formula, space group, case, method, result, lab value
B2 YIn, Pm-3m, -, GGA-PBE, modulus of elasticity in shear 21.3 GPa; tensile modulus 57 GPa, -
MnLi₂Cl₄, Imma, -, r2SCAN+U, calculated energy gap 4.09 eV, -
AlCuS₂, Pmc2₁, -, r2SCAN meta-GGA, volume per atom 18.4 Å^3/atom, AlCuS2 (I-42d): volume 18.57 Å³/atom (diffraction)
NbB₃, C2/m, -, the RPA on formation and cohesion (on PBEsol's orbitals), energy of formation from the elements within the RPA -0.50 eV atom⁻¹, -
Li2Pt(OH)6, P-3, -, r2SCAN+D4, calculated minimum vertical gap between the valence and conduction bands 3.14 eV, -
Rh₃Sr₃C₂, P6̄2m, no spin, r2SCAN meta-GGA, volume per atom 20.4 Å^3/atom, -
Fe₅O₄H₃F₆, P1, -, r2SCAN+U, volumetric mass density 4.03 g cm⁻³; signed distance to the hull of all other phases (positive above) 45 meV per atom, -
Tl2PtS2, Cmc21, -, r2SCAN+rVV10, net magnetization 0.00 μB/atom, -
AuCsO₂, C2/c, -, r2SCANh, net magnetization 0.00 μB/atom, -
BiAgCa₂S₄, Cmmm, -, r2SCAN meta-GGA, net magnetization 0.00 μB/atom, -
ZrMg₂I₆, P3m1, "gap: HSE06, wavelength: 589, thickness: 500", "HSE06, changed by as much as spin-orbit coupling changes PBE's", calculated E_gap with SO coupling 1.12 eV, -
CaRb₂H₄, I4/mmm, compare: mixture, GGA-PBEsol, V_0 (PBEsol) 20.52 Å^3/atom; PBEsol formation enthalpy ΔH_f at 0 K -0.352 eV atom⁻¹, volume 21.57 Å³/atom (diffraction)
Zr3Te, I-4, -, r2SCAN meta-GGA, volumetric mass density 7.25 g cm⁻³; signed distance to the hull of all other phases (positive above) -20 meV per atom; cohesion energy 5.41 eV atom⁻¹; electronic density of states at the Fermi level N(E_F) 0.70 per eV per atom, -
SnSi₃S₈, I4̄, -, r2SCAN+rVV10, net magnetization 0.00 μB/atom, -
MgSO₄, I4̄, -, HSE06 hybrid DFT, calculated energy gap 7.40 eV, -
NiMgSi, Imma, no spin, r2SCAN meta-GGA, bulk modulus K 133 GPa, -
Ni₂FeMgSb₂, I4̄2d, -, r2SCAN meta-GGA, heat of formation -0.28 eV atom⁻¹, -
RuFe, P6₃/mmc, -, GGA-PBE, volume per atom 12.8 Å^3/atom, -
Hf₃Tl₂Se₄Br₆, P3̄, -, HSE06 hybrid DFT, calculated minimum vertical gap between the valence and conduction bands 1.19 eV, -
Sr₃BaS₄, Pm3̄m, -, r2SCANh, volume per atom 29.1 Å^3/atom, -
InNi₆Pa₈, R3̄, -, r2SCAN meta-GGA, tensile modulus 88 GPa, -
HgZnF4, Cmmm, -, r2SCAN meta-GGA, volumetric mass density 6.75 g cm⁻³; signed distance to the hull of all other phases (positive above) 57 meV per atom; cohesion energy 2.95 eV atom⁻¹, -
CuBiOSe, P4/nmm, -, HSE06 hybrid DFT, calculated energy gap 1.15 eV, band gap 0.82 eV (ZrSiCuAs type)
Ta₂CeO₆, P1̄, -, GGA-PBE, calculated minimum vertical gap between the valence and conduction bands 0.13 eV, -